Simulation summary

LDA+U predicts that ZnO (P42/mnm) has a volume of 11.2 Å³/atom. When ZnO (P63mc) is measured, the volume is 11.80 Å³/atom (diffraction). r2SCAN meta-GGA gives Ta3Al5 (Pmmm) a volume of 16.1 Å³/atom. rev-vdW-DF2 predicts that YCl3 (R-3) (at 1 GPa) has a volume of 28.0 Å³/atom. As measured, YCl3 (C2/m) at ambient pressure has a volume of 31.05 Å³/atom (diffraction). optB88-vdW gives HfTeSe (P-3m1) a volume of 28.3 Å³/atom.